Q: What does DFT (PBEsol) give for Sn$_4$S$_7$Se [R3m]?
A: The shear modulus (Hill average) is 26.34 GPa, the Young's modulus (Hill average) is 64.90 GPa, the elastic constant C11 is 78.12 GPa, the elastic constant C12 is 22.27 GPa and the elastic constant C13 is 18.82 GPa.

Task: estimate the DFT (PBEsol) result for Rb$_2$CdZnP$_2$ [P-6m2].
Answer: shear modulus (Hill average) 22.89 GPa, Young's modulus (Hill average) 56.52 GPa, elastic constant C11 97.83 GPa, elastic constant C12 35.64 GPa, elastic constant C13 10.31 GPa and elastic constant C33 45.11 GPa

Q: What does PET-OMAD-S (machine-learned potential) give for Nb$_2$Ru$_4$Mo$_3$ [P-3m1]?
A: The shear modulus (Hill average) is 59.65 GPa, the Young's modulus (Hill average) is 165.5 GPa, the elastic constant C11 is 349.9 GPa, the elastic constant C12 is 215.2 GPa, the elastic constant C13 is 179.6 GPa and the elastic constant C33 is 348.4 GPa.

Q: What does SevenNet-0 (machine-learned potential) give for aluminum niobate [P2$_1$/c]?
A: The shear modulus (Hill average) is 95.54 GPa, the Young's modulus (Hill average) is 248.2 GPa, the Poisson's ratio (Hill average) is 0.299, the longitudinal speed of sound in a polycrystal is 8.384 km/s, the transverse speed of sound in a polycrystal is 4.491 km/s and the elastic Debye temperature is 676.7 K.

Q: What does PET-OMAD-S (machine-learned potential) give for zinc diphosphide [I4$_1$22]?
A: The shear modulus (Hill average) is 37.67 GPa, the Young's modulus (Hill average) is 93.86 GPa, the elastic constant C11 is 77.45 GPa, the elastic constant C12 is 45.69 GPa, the elastic constant C13 is 48.64 GPa and the elastic constant C33 is 129.2 GPa.
In the lab, ZnP2 (P43212) shows a shear modulus of 39.3 GPa (by ultrasound, on a single crystal).

Q: What does DFT (PBEsol) give for Rb4HCl3 [Cmmm]?
A: The shear modulus (Hill average) is 8.19 GPa, the Young's modulus (Hill average) is 20.82 GPa, the Poisson's ratio (Hill average) is 0.271, the longitudinal speed of sound in a polycrystal is 3.052 km/s and the transverse speed of sound in a polycrystal is 1.711 km/s.

Task: estimate the MACE-MPA-0 (machine-learned potential) result for Sc$_2$IrAg [P4/mmm].
Answer: shear modulus (Hill average) 40.30 GPa, Young's modulus (Hill average) 107.5 GPa, elastic constant C11 182.7 GPa, elastic constant C12 59.96 GPa, elastic constant C13 85.84 GPa and elastic constant C33 139.8 GPa

Q: What does rVV10 give for LiSbS [P2$_1$/m]?
A: The shear modulus (Hill average) is 18.73 GPa, the Young's modulus (Hill average) is 46.51 GPa, the Poisson's ratio (Hill average) is 0.241, the longitudinal speed of sound in a polycrystal is 3.842 km/s, the transverse speed of sound in a polycrystal is 2.243 km/s and the elastic Debye temperature is 257.1 K.

Q: What does PET-MAD-S 1.6 (machine-learned potential) give for Zr$_3$NbN$_2$ [Amm2]?
A: The shear modulus (Hill average) is 101.2 GPa, the Young's modulus (Hill average) is 255.2 GPa, the Poisson's ratio (Hill average) is 0.260, the longitudinal speed of sound in a polycrystal is 6.643 km/s, the transverse speed of sound in a polycrystal is 3.781 km/s and the elastic Debye temperature is 502.7 K.

Task: estimate the SevenNet-0 (machine-learned potential) result for Nb2AsP [Imm2].
Answer: shear modulus (Hill average) 59.93 GPa, Young's modulus (Hill average) 160.1 GPa, Poisson's ratio (Hill average) 0.336, longitudinal speed of sound in a polycrystal 5.864 km/s, transverse speed of sound in a polycrystal 2.915 km/s and elastic Debye temperature 377.5 K

Task: estimate the PET-OMAD-S (machine-learned potential) result for Cs$_2$PtP$_2$ [Cmcm].
Answer: shear modulus (Hill average) 10.06 GPa, Young's modulus (Hill average) 25.73 GPa, Poisson's ratio (Hill average) 0.279, longitudinal speed of sound in a polycrystal 2.414 km/s, transverse speed of sound in a polycrystal 1.336 km/s and elastic Debye temperature 141.3 K

Q: What does SevenNet-l3i5 (machine-learned potential) give for Cu$_2$GaAl$_2$ [P-3m1]?
A: The shear modulus (Hill average) is 20.88 GPa, the Young's modulus (Hill average) is 58.55 GPa, the elastic constant C11 is 131.9 GPa, the elastic constant C12 is 95.21 GPa, the elastic constant C13 is 70.55 GPa and the elastic constant C33 is 161.7 GPa.